DFT results

InGaO3 in R3m; MACE-MPA-0 (machine-learned potential); atomic volume 12 Å3/atom; vs measured: InGaO3 (P63/mmc): volume = 11.42 Å³/atom (diffraction)
RuCoSi2Sb2 (11-20) surface in R3m, 8.3 Å thick film; PBEsol; surface energy per unit area 0.8 J/m²